Q: What does PBEsol0 give for CdCl2-type CoCl2?
A: The calculated VBM–CBM gap is 4.79 eV.
When it is measured, the optical gap is 3.35 eV (single crystal, charge-transfer absorption edge).

Task: estimate the GGA-PBE result for monoclinic Mg3ZnCd2S3Se3 in Cm.
Answer: highest zone-center phonon frequency of the computed cell 328.0 cm^-1, energy of mixing ΔE_mix (reference states: MgZnSSe and MgCdSSe, both in space group R3m) -3.590 meV atom⁻¹ and harmonic mean of the directional hole effective masses 0.415 m_e